SrNa4Te2F2 (P4/mmm, no. 123)
functional: HSE06@PBE
theoretical direct band gap: 1.588 eV

GaBiO3 (P63/mmc, no. 194)
functional: HSE06@PBE
theoretical direct band gap: 2.975 eV

ZrSnS4, sheet
functional: DFT (LDA)
theoretical direct band gap: 0.696 eV

ordered CuIn0.5Al0.5O2 (C2/m, no. 12), under biaxial strain of -0.5% in the (001) plane
functional: hybrid DFT (HSE06)
theoretical direct band gap: 2.682 eV

Bi2Cs3Br9 (P-3m1, no. 164), +4.5% axial strain along [1-100] at fixed cross-section
functional: HSE06@PBE
theoretical direct band gap: 3.175 eV
observed: unstrained Bi2Cs3Br9 (layered vacancy-ordered triple perovskite, P-3m1): optical gap 2.58 eV (powder, 300 K, diffuse reflectance)

wurtzite GaN (P63mc, no. 186), cell parameters taken from AlN
functional: GW (G0W0@PBE)
theoretical direct band gap: 3.627 eV
observed: unstrained GaN (wurtzite, P63mc): band gap 3.42 eV (300 K)

ordered Sn0.5Ge0.5O2 (Cmmm, no. 65), under biaxial strain of +3% in the (001) plane
functional: GW (G0W0@PBE)
theoretical direct band gap: 2.319 eV

ordered Hf0.4Zr0.6O2 (R-3m, no. 166)
functional: DFT (LDA)
theoretical direct band gap: 3.638 eV